Calculated properties

Ca<sub>2</sub>In (Pnma, no. 62), ε<sub>biax</sub> = +2% in the (001) plane by DFT-PBEsol => volume 32 Å³/atom; vs lab value: unstrained Ca2In (Pnma): volume 32.53 Å³/atom (diffraction)
PdCo<sub>2</sub>PtGe<sub>2</sub> (Amm2, no. 38), at a pressure of 4.5 GPa by DFT-PBEsol => longest distance from Ge to its first shell of neighbours 2.904 Å, change in volume -2.252 %
YAl2Hf3C5N (P1) by DFT-r2SCAN => density of states within about 0.4 eV of the Fermi level 0.399 states/eV per atom
CuAgSb<sub>2</sub>S<sub>4</sub> (Pmn2<sub>1</sub>, no. 31) by DFT-r2SCAN => lattice constant a 3.835 Å, lattice constant b 6.198 Å, lattice constant c 15.06 Å, density 5.041 g/cm³, mean distance to the nearest neighbour 2.378 Å
CsTlSe (P4/nmm, no. 129) by rMS-RPBEl => onset of strong absorption (10 per μm) 2.710 eV, reflectance at 589 nm 23.35 %, refractive index at 589 nm 2.845, extinction coefficient at 589 nm 0.248, refractive index at 193 nm 1.402, extinction coefficient at 193 nm 0.823
CH<sub>3</sub>I (P2<sub>1</sub>/c, no. 14) by PBEsol+D3(BJ) => energy of formation -0.2 eV/atom
Ce2GeBr2 (P-3m1) by HSE06+D3(BJ) => largest spin moment on one atom 0.979 μB
AuAg2InSn4 (P-3m1) by SOGGA (remark: doubtful: it includes the strain energy of another functional's geometry) => energy of formation 0.0 eV/atom
Y<sub>3</sub>LuC<sub>3</sub> (Cc, no. 9) by DFT-PBEsol => mean electron mass 0.13 m_e
tristrontium aluminate (I4/mmm, no. 139), ε<sub>biax</sub> = -2.4% in the (100) plane by SevenNet-0 (machine-learned potential) => volume 13 Å³/atom
IrHgTe<sub>4</sub> (P2/m, no. 10) by SevenNet-0 (machine-learned potential) (remark: without LO-TO splitting) => top optical phonon 137 cm-1
BaNi<sub>3</sub>Si (P4/nmm, no. 129) by PBEsol+SOC => density of states within about 0.2 eV of the Fermi level 0.828 states/eV per atom